Calculated properties

[HSE06+D3(BJ)] monoclinic HfTa2VS8 in P2/m: theoretical band gap Eg = 0.00 eV
[HSE06 hybrid DFT] orthorhombic ordered InAs0.5Sb0.5 in Pmc21: theoretical band gap Eg = 0.16 eV [measured: InAs0.5Sb0.5 (alloy, zinc blende, F-43m): band gap 0.11 eV (film, 5 K, magneto-infrared transmission)]
[LAK] tetragonal PbGeAs2 in I-42d (remark: doubtful: it relaxed to a cell whose proportions differ from the given one's by over 8%): theoretical band gap Eg = 0.14 eV
[optB88-vdW] rhombohedral Au5Sn in R32, +3% biaxial (0001) strain at constant perpendicular cell length: theoretical band gap Eg = 0.00 eV [measured: unstrained Au5Sn (R32): band gap 0 eV (a metal, no gap)]
[HSE06 hybrid DFT] tetragonal AuGaSe2 in P42/m: theoretical band gap Eg = 3.40 eV
[HSE06 hybrid DFT] Cu3AsS4 in P-43m, -2.4% biaxial strain in the (001) plane, other dimensions held: theoretical band gap Eg = 0.00 eV [measured: unstrained Cu3AsS4 (Pmn21): band gap 1.24 eV]
[GW (G0W0@PBE)] wurtzite GeC in P63mc: theoretical band gap Eg = 3.14 eV
[r²SCAN+D4] monoclinic C14H4S12 in P21, -1.6% axial strain in the [100] direction: theoretical band gap Eg = 1.36 eV
[GAM] hexagonal NaGeBi in P63mc: theoretical band gap Eg = 0.00 eV
[HSEsol] trigonal CoPtRu2Si5 in P3m1: theoretical band gap Eg = 0.00 eV
[PBEsol+SOC] tetragonal Co3Pd2 in P4/mmm, with the lattice vectors of Co3Ni2: theoretical band gap Eg = 0.00 eV
[HSE06 hybrid DFT] NaScS2 in P63/mmc: theoretical band gap Eg = 2.69 eV